Q: What does DFT (PBE) give for Ba₂ZnMoO₆ (space group Fm3̄m, No. 225) (under an applied pressure of 8 GPa)?
A: The atomic volume is 13.1 Å^3/atom.

Task: estimate the HSE06@PBE result for SnGeSe2 (space group R3m) (remark: doubtful: the step to a band edge, which was taken from another method's bands, may not hold here).
Answer: theoretical smallest direct gap 0.318 eV

Task: estimate the PET-MAD-S 1.6 (machine-learned potential) result for a freestanding sheet of SnPtS₄.
Answer: ΔH_f -0.49 eV per atom

Task: estimate the BLYP result for Na2VF6 (space group C2/m).
Answer: magnetic moment per atom 0.11 μ_B/atom

As measured, unstrained MnCo2Ge (Fm-3m) has a saturation moment per atom of 1.28 μB.
Task: estimate the r2SCAN meta-GGA result for MnCo2Ge (space group Fm-3m) (on the lattice of MnCo2Si).
Answer: magnetic moment per atom 1.25 μ_B/atom

As measured, SnO2 (P42/mnm) has a bulk modulus of 205 GPa.
Q: What does DFT (PBE) give for cubic fluorite stannic oxide?
A: The bulk modulus B_0 is 191 GPa.

Task: estimate the DFT (PBEsol) result for RuCoNi (space group P2₁/m, No. 11).
Answer: DOS near E_F (about ±0.2 eV) 1.443 states/eV per atom, spin polarization P close to the Fermi level -16.43 % and largest single-site spin moment (m_max) 1.054 Bohr magnetons

Task: estimate the DFT (PBE) result for manganese(II) tungstate (space group Cmmm, No. 65) (NM calculation) (remark: doubtful: it includes the strain energy of another functional's geometry).
Answer: total energy relative to the ferromagnetically initialized calculation 884.5 meV per Mn atom

Task: estimate the GW (G₀W₀@PBE) result for carbon dioxide (space group P6₂22, No. 180) (under an applied pressure of 3 GPa).
Answer: theoretical VBM–CBM gap 9.43 eV

Q: What does DFT (PBE) give for Pb₅C₃ (space group Pmm2, No. 25)?
A: The DOS near E_F (about ±0.2 eV) is 0.325 states/eV per atom.

Experimentally, unstrained BaZrO3 (Pm-3m) has a volume of 14.73 Å³/atom (diffraction).
Task: estimate the CHGNet 0.3.0 (machine-learned potential) result for cubic BZO (+1.5% equibiaxial strain in (001)).
Answer: atomic volume 15.7 Å^3/atom

Task: estimate the DFT (PBE) result for lutetium niobate (space group P4̄m2, No. 115).
Answer: theoretical VBM–CBM gap 1.47 eV

Q: What does MACE-MPA-0 (machine-learned potential) give for zinc silicon nitride (space group R3m, No. 160)?
A: The lowest ω_opt(Γ) (< 0 if imaginary) is 153.7 cm-1.

Task: estimate the PBE+U result for BaMn2P2O8 (space group P-3).
Answer: largest single-site spin moment (m_max) 4.610 Bohr magnetons

Task: estimate the PBE0@PBE result for ordered Sn₀.₅Si₀.₅HfO₄ (space group Immm, No. 71).
Answer: theoretical VBM–CBM gap 4.67 eV

Q: What does PBE+D3(BJ) give for Sn3MgO4 (space group P4mm)?
A: The ΔH_f is -1.59 eV per atom.

Task: estimate the HSE06 hybrid DFT result for KScHf₂O₆ (space group Amm2, No. 38).
Answer: theoretical smallest direct gap 5.506 eV

Task: estimate the DFT (PBE) result for ZrTi₂N₃ (space group Immm, No. 71) (uniaxial [010] strain of -2%).
Answer: a-axis lattice constant 3.107 Å, unit cell dimension b 4.309 Å, cell length c 9.330 Å, mass density 6.088 g/cm³, average nearest-neighbor distance ⟨d_NN⟩ 2.132 Å and shortest center-to-vertex distance in the Ti coordination polyhedron 2.120 Å

Measurements on WO3 (Pm-3m) find a formation enthalpy of -843 kJ/mol (ReO3 type).
Q: What does DFT (PBEsol) give for cubic tungsten(VI) oxide?
A: The ΔH_f is -2.19 eV per atom.

Q: What does DFT (PBE) give for FeCoB₂ (space group Pmc2₁, No. 26) (+2.4% uniaxial deformation along [001], cell otherwise fixed)?
A: The average nearest-neighbor distance ⟨d_NN⟩ is 1.963 Å, the shortest center-to-vertex distance in the Co coordination polyhedron is 2.102 Å and the first-shell Co bond distance (max.) is 2.162 Å.

Q: What does DFT (PBE) give for wurtzite gallium antimonide?
A: The lowest ω_opt(Γ) (< 0 if imaginary) is 39.72 cm-1.

Experiment gives unstrained Ni3Fe (Pm-3m) an ordered moment of 2.97 μB (for Fe, neutron diffraction).
Q: What does DFT (PBE) give for Ni3Fe (space group R-3m) (-2.4% uniaxial strain along [0001])?
A: The DOS near E_F (about ±0.2 eV) is 1.194 states/eV per atom, the mean Fermi speed is 2.711 10⁵ m/s, the spin polarization P close to the Fermi level is -65.16 % and the largest single-site spin moment (m_max) is 2.434 Bohr magnetons.

Task: estimate the DFT (PBEsol) result for ordered In₀.₅Al₀.₂₅Ga₀.₂₅As (space group P3m1, No. 156) (under an applied pressure of 1.5 GPa).
Answer: a-axis lattice constant 4.114 Å, cell length c 13.57 Å, mass density 5.226 g/cm³, average nearest-neighbor distance ⟨d_NN⟩ 2.487 Å, shortest center-to-vertex distance in the As coordination polyhedron 2.442 Å and first-shell As bond distance (max.) 2.613 Å

Task: estimate the DFT (PBE) result for zincblende hafnium monocarbide (space group F4̄3m, No. 216).
Answer: atomic volume 16.0 Å^3/atom